Computed values

Within DFT-r2SCAN, SrPd2AsBi [I4mm] is found to have a calculated Eg of 0.0 eV.
Within DFT-PBEsol, hexagonal Mg2Ge [No. 194] is found to have a ρ of 3.496 g/cm³, a nearest-neighbor distance averaged over all atoms of 2.813 Å, a cell length a of 4.688 Å, a c lattice constant of 6.052 Å and an average distance from the Mg site to its first coordination shell of 3.022 Å. As measured, Mg2Ge (Fm-3m) has a density of 3.09 g/cm³ (298 K).
Within revPBE, In2Ga3P4As [Imm2] (-1.6% biaxial strain in the (010) plane) is found to have an electron effective mass m* of 0.08 mₑ.
hexagonal La2O3 (+1.5% biaxial strain in the (0001) plane) was studied in DFT-r2SCAN, where its atomic volume equals 17 Å3/atom. Experimentally, unstrained La2O3 (Ia-3) has a volume of 18.62 Å³/atom (diffraction).
Within DFT-r2SCAN, akimotoite (MgSiO3) (+1.5% biaxial strain in the (0001) plane) is found to have an elastic strain energy of 6.609 meV atom⁻¹ and an average in-plane stress (tensile positive) of 8.392 GPa.
hexagonal LiZnC12 [No. 191] was studied in PET-MAD-S 1.6 (machine-learned potential), where its elastic stiffness c11 equals 533.4 GPa, its elastic stiffness c12 equals 107.1 GPa, its elastic stiffness c13 equals -10.76 GPa, its elastic stiffness c33 equals 28.79 GPa and its elastic stiffness c44 equals -0.50 GPa.
Within WC, B2 VRu (-2% biaxial strain in the (001) plane) is found to have a density of electronic states g(E) within roughly 0.2 eV on either side of the Fermi level of 1.540 states/eV per atom and a ⟨vF⟩ of 3.163 10⁵ m/s.
Within PET-OMat-S (machine-learned potential), rhombohedral Ga5As3Sb2 [No. 160] (+3.6% biaxial strain in the (11-20) plane) is found to have an elastic strain energy of 22.80 meV atom⁻¹ and an average in-plane stress (tensile positive) of 3.621 GPa.